Calculated properties

Q: What does r2SCAN meta-GGA give for Sr4Pd3AuZn4 (space group Pm)?
A: The average bond length from Pd to its 4 closest atoms is 2.699 Å and the average bond length from Au to its 4 closest atoms is 2.771 Å.

Q: What does DFT (PBEsol) give for CaAgAs (space group P-62m)?
A: The atomic volume is 20.6 Å³ per atom.
Experimentally, it has a volume of 21.32 Å³/atom (diffraction).

Q: What does BEEF-vdW give for Na4Zn2TiSnS2Se6 (space group Cm)?
A: The me* is 0.27 m0.

Q: What does r2SCAN meta-GGA give for Ta substituting for Cu in 2H-CuAlO2 (space group P63/mmc) (doped with 25% tantalum)?
A: The unit cell dimension a is 2.853 Å, the c lattice constant is 11.57 Å, the average of the 2 shortest interatomic distances from the doping site is 2.138 Å and the relative variation of the volume per atom is 3.023 %.

Q: What does r²SCAN+SOC give for BaAg3Sb2 (space group C2/m) (remark: doubtful: it includes the strain energy of another functional's geometry)?
A: The E_f is -0.46 eV atom⁻¹.

Q: What does HSE06+D3(BJ) give for an atomically thin sheet of TaSnPt2Se8 (space group Pm) (1-layer-thick film)?
A: The near-Fermi-level density of states (DOS, window half-width ≈ 0.2 eV) is 0.232 states/eV per atom.

Task: estimate the r2SCAN meta-GGA result for a neutral Tl vacancy defect (site 1 of 2) in ScTl2BiS4 (space group P2/m) (32-atom supercell, elemental reference states).
Answer: formation energy E_f 1.32 eV

Task: estimate the HSE06 hybrid DFT result for the (101) surface plane of Ta5Fe (space group P4/mmm) (film thickness 6.0 Å) (remark: doubtful: it includes the strain energy of another functional's geometry).
Answer: surface energy 2.89 J m⁻²

Task: estimate the vdW-DF3-opt1 result for Na2LiMoO3F3 (space group R3) (remark: doubtful: the cell and its end members may not have kept one structure).
Answer: energy of mixing ΔE_mix (reference states: Na3MoO3F3 and Li3MoO3F3, both in space group R3) 8.495 meV atom⁻¹

Q: What does SG4 give for HfZr2O (space group C2)?
A: The atomic volume is 17.2 Å³ per atom.

Task: estimate the DFT-LDA result for Zn substituting for Si (site 2 of 2) in 4H-SiC (substitution level 1/16).
Answer: calculated widest DOS gap near the Fermi level EF 1.492 eV and calculated E_LUMO − E_HOMO 0.000 eV
As measured, undoped SiC (4H, P63mc) has a band gap of 3.26 eV (300 K).

Q: What does SevenNet-0 (machine-learned potential) give for Co2Pt2Cu (space group Imm2)?
A: The polycrystalline shear modulus in the Voigt-Reuss-Hill approximation is 51.91 GPa, the isotropic Young's modulus in the Voigt–Reuss–Hill (VRH) scheme is 141.2 GPa, the VRH Poisson's ratio is 0.360, the longitudinal wave velocity of the polycrystalline aggregate is 4.071 km s⁻¹, the shear sound speed (polycrystalline) is 1.905 km s⁻¹ and the Debye temperature from elastic constants is 269.7 K.

Task: estimate the DFT (PBEsol) result for the (110) surface plane of RuPtZnAl (space group F-43m) (film thickness 17.0 Å) (remark: doubtful).
Answer: near-Fermi-level density of states (DOS, window half-width ≈ 0.2 eV) 0.514 states/eV per atom

Q: What does r2SCAN meta-GGA give for FrLuS2 (space group R-3m)?
A: The polycrystalline shear modulus in the Voigt-Reuss-Hill approximation is 29.55 GPa, the isotropic Young's modulus in the Voigt–Reuss–Hill (VRH) scheme is 73.32 GPa, the single-crystal elastic constant C11 is 90.00 GPa, the single-crystal elastic constant C12 is 23.94 GPa, the single-crystal elastic constant C13 is 24.23 GPa and the single-crystal elastic constant C33 is 100.0 GPa.

Task: estimate the HSE06 hybrid DFT result for the (100) surface plane of LaCoAl (space group P21/c) (film thickness 9.4 Å).
Answer: calculated electronic band gap 0.00 eV

Task: estimate the MS-PBEl result for B substituting for C (next to 3 Hf and 3 V) in Hf2VC3 (space group P-3m1) (substitution level 1/12).
Answer: substitution energy 0.45 eV

Q: What does PET-OMAD-S (machine-learned potential) give for a neutral Ta vacancy defect (site 1 of 2) in Ta3W2N5 (space group P-6m2) (40-atom supercell, elemental reference states)?
A: The formation energy E_f is 1.19 eV.

Task: estimate the HLE16 result for an atomically thin sheet of InGa2Te3 (space group Cm) (1-layer-thick film).
Answer: EA 4.61 eV

Task: estimate the DFT (PBEsol) result for neutral interstitial Si in Si7C5Ge2 (space group Imm2) (supercell of 28 atoms).
Answer: near-Fermi-level density of states (DOS, window half-width ≈ 0.4 eV) 0.128 states/eV per atom

Q: What does MS1 give for a (101) film of Mg4GaSn (about 11 Å thick ({111} on the underlying cubic axes))?
A: The workfunction is 3.63 eV.

Task: estimate the r2SCAN meta-GGA result for LaYRu2Pb2Si2 (space group P-1).
Answer: atomic volume 21.7 Å³ per atom

Task: estimate the r2SCAN meta-GGA result for the (001) surface plane of Pb2PdCl6 (space group P21/c) (film thickness 8.1 Å).
Answer: EA 4.85 eV

Q: What does DFT (PBEsol) give for the (100) surface plane of IrF4 (space group Fdd2) (film thickness 11.7 Å)?
A: The average nearest-neighbor distance is 1.882 Å, the height difference between the highest and lowest nuclei in the film is 12.89 Å and the shortest interatomic distance is 1.833 Å.

Task: estimate the r2SCAN meta-GGA result for the (001) surface plane of Y3Pt (space group Pnma) (film thickness 9.7 Å).
Answer: surface energy 1.22 J m⁻²